| crystal | space group | system | method | remark | calculated direct band gap [eV] | experiment |
|---|---|---|---|---|---|---|
| beryllium molybdate (BeMoO4) | #216 | - | PBE0@PBE | - | 6.766 | - |
| cubic gallium phosphide | - | (001)-plane biaxial strain: -0.8% | HSE06@PBE | - | 2.855 | unstrained GaP (F-43m): smallest direct gap 2.76 eV (300 K) |
| zinc-blende GaSb | F-43m | at 3 GPa | MS2 | - | 0.783 | GaSb (zinc blende, F-43m) at ambient pressure: band gap 0.81 eV (0 K, low-temperature photoluminescence) |
| NaCl-type potassium iodide | - | - | GW (G0W0 from PBEsol) | - | 6.139 | band gap 6.34 eV |
| boron nitride (BN) | #216 | pressurized to 20 GPa | GW (G0W0 from PBE) | - | 11.24 | BN (hexagonal (h-BN), P63/mmc): smallest direct gap 6.4 eV (film, 300 K, photocurrent spectroscopy) |
| antiperovskite Sr3NSb | #221 | - | HSE06@PBE | - | 1.164 | optical gap 1.15 eV (at an unstated temperature, by diffuse reflectance, on a powder) |
| B3 zinc oxide | - | pressurized to 4 GPa | HSE06@PBE | - | 2.513 | ZnO (zinc blende, F-43m) at ambient pressure: band gap 3.27 eV |
| SnCdSe2 | R-3m | on the lattice of PbCdSe2 | TPSS | doubtful: the gap is so narrow that the bands may be crossed or inverted | 0.490 | - |
| zinc-blende CdTe | F-43m | - | HSE06@PBE | - | 1.429 | band gap 1.5 eV (sphalerite, at Γ) |
| BAl2As3 | Imm2 | - | DFT-PBE | - | 1.026 | - |
| B2AsSb | #160 | pressurized to 8 GPa | WC | - | 1.683 | - |
| VCoSi | #216 | - | DFT-r2SCAN | - | 1.352 | - |
| InAlP2 | #156 | (0001)-plane biaxial strain: -1.6% | DFT-PBE | - | 1.609 | In0.5Al0.5P (zincblende random alloy, F-43m): smallest direct gap 2.6 eV (film, low-temperature optical absorption) |
| B1 sodium iodide | - | pressurized to 0.5 GPa | DFT-PBE | - | 3.849 | NaI (Fm-3m) at ambient pressure: band gap 5.9 eV (300 K, Tl-activated scintillator) |
| AlBNP | #156 | (0001)-plane biaxial strain: +1.6% | GW (G0W0 from PBE) | - | 2.313 | - |
| SrGaSiH | #156 | - | PBE0@PBE | - | 2.326 | - |